{"formula": "triclinic Fe2Mn3La3O12", "sg": "P1", "xc": "r2SCAN", "max. atomic moment [μB]": 4.08, "magnetisation μ_0M [T]": 0.61, "E(lowest non-FM order) − E(FM) [meV per magnetic atom]": -124}
{"formula": "tetragonal NiCo2Ti", "sg": "P4/mmm", "xc": "r2SCAN", "calculated E_g [eV]": 0.0}
{"formula": "triclinic Ti2CrMnO6", "sg": "P1", "xc": "r²SCAN+U", "magnetic moment per atom [Bohr magnetons per atom]": 0.1}
{"formula": "orthorhombic ZnRhTb", "sg": "Pnma", "xc": "PBE", "shear modulus μ [GPa]": 31.2, "tensile modulus [GPa]": 85}
{"formula": "orthorhombic AlAuCs2As2", "sg": "Ibam", "xc": "HSE06", "calculated E_g [eV]": 1.6}
{"formula": "MgZn2-type Tc2Zr", "xc": "r2SCAN", "B_0 [GPa]": 228}
{"formula": "FeIr2", "sg": "Immm", "xc": "r2SCAN", "mean atomic volume [Å3/atom]": 14}
{"formula": "rhombohedral FeCoCd2O6", "sg": "R-3", "xc": "r²SCAN+U", "max. atomic moment [μB]": 3.43, "magnetisation μ_0M [T]": 0.56, "magnitude of the spin polarization at the Fermi level [%]": 100, "E(lowest non-FM order) − E(FM) [meV per magnetic atom]": 43}
{"formula": "trigonal Zr2InF9", "sg": "P-3m1", "xc": "PBE", "mean atomic volume [Å3/atom]": 23}
{"formula": "triclinic CrHgPb2O6", "sg": "P-1", "xc": "r2SCAN", "density [g cm⁻³]": 7.53, "energy relative to the most stable decomposition products [meV per atom]": 15, "atomization energy per atom [eV per atom]": 4.08}
{"formula": "tetragonal Ga2Y", "sg": "I41/amd", "xc": "r2SCAN", "mean atomic volume [Å3/atom]": 21, "experiment": "Ga2Y (P6/mmm): volume = 21.05 Å³/atom (diffraction)"}
{"formula": "ZrMnFePd5", "sg": "I4mm", "xc": "r2SCAN", "heat of formation [eV per atom]": -0.5}
{"formula": "tetragonal CrTlF4", "sg": "P4/mbm", "xc": "r²SCAN+U", "mean atomic volume [Å3/atom]": 15}
{"formula": "monoclinic RuOCl2F", "sg": "C2/m", "xc": "r²SCAN+rVV10", "density [g cm⁻³]": 3.74, "energy relative to the most stable decomposition products [meV per atom]": 19, "atomization energy per atom [eV per atom]": 3.72}
{"formula": "tetragonal Fe2NaAs2", "sg": "I4/mmm", "xc": "HSE06", "calculated E_g [eV]": 0.3}
{"formula": "rhombohedral Pb2Pt3Se2", "sg": "R-3m", "xc": "r2SCAN", "calculated E_g [eV]": 0.0}
{"formula": "Ag2HgI4", "sg": "I-4", "xc": "HSE06+D3", "magnetic moment per atom [Bohr magnetons per atom]": 0.0}
{"formula": "ZnCN2", "sg": "I-42d", "xc": "r²SCAN+rVV10", "magnetic moment per atom [Bohr magnetons per atom]": 0.0}
{"formula": "ilmenite nickel(II) titanate", "sg": "R-3", "xc": "PBE", "mean atomic volume [Å3/atom]": 10, "experiment": "volume = 10.11 Å³/atom (diffraction)"}
{"formula": "rhombohedral Mg2GeTeBr4", "sg": "R-3m", "xc": "r²SCAN+rVV10", "heat of formation [eV per atom]": -1.3}
{"formula": "triclinic FeCoK3O5", "sg": "P1", "xc": "r²SCAN+U", "max. atomic moment [μB]": 3.48, "magnetisation μ_0M [T]": 0.00, "E(lowest non-FM order) − E(FM) [meV per magnetic atom]": -406.2}
{"formula": "FeCrRh2O6", "sg": "R3", "xc": "r²SCAN+U", "mean atomic volume [Å3/atom]": 10}
{"formula": "tetragonal RhTa5B4", "sg": "P4/mnc", "xc": "PBE", "density [g cm⁻³]": 14.17, "energy relative to the most stable decomposition products [meV per atom]": 107, "atomization energy per atom [eV per atom]": 7.79, "DOS(E_F) [per eV per atom]": 0.61}
{"formula": "Bi2MoO5Br2", "sg": "Amm2", "xc": "HSE06", "calculated minimum vertical gap between the valence and conduction bands [eV]": 2.83}
{"formula": "cubic ULiRb2H6", "sg": "Fm-3m", "xc": "r2SCAN", "density [g cm⁻³]": 4.03, "energy relative to the most stable decomposition products [meV per atom]": 240, "atomization energy per atom [eV per atom]": 2.40}
{"formula": "orthorhombic Cu2BiNaO4", "sg": "Imm2", "xc": "r2SCAN", "max. atomic moment [μB]": 0.49, "magnetisation μ_0M [T]": 0.00, "E(lowest non-FM order) − E(FM) [meV per magnetic atom]": -66}
{"formula": "tetragonal Ni2ThGe2", "sg": "I4/mmm", "xc": "r2SCAN", "calculated E_g [eV]": 0.0}
{"formula": "orthorhombic TaI2Cl2", "sg": "Immm", "xc": "r²SCAN+rVV10", "density [g cm⁻³]": 5.57, "atomization energy per atom [eV per atom]": 3.89}
{"formula": "cubic Ga7Ni3", "sg": "Im-3m", "xc": "r2SCAN", "mean atomic volume [Å3/atom]": 15}
{"formula": "NaCl-type potassium iodide", "xc": "PBE", "magnetic moment per atom [Bohr magnetons per atom]": 0.0}
{"formula": "monoclinic Rh2I5Cl", "sg": "Cc", "xc": "r²SCAN+rVV10", "mean atomic volume [Å3/atom]": 31}
{"formula": "cubic InTlCs2F6", "sg": "Fm-3m", "xc": "HSE06", "magnetic moment per atom [Bohr magnetons per atom]": 0.0}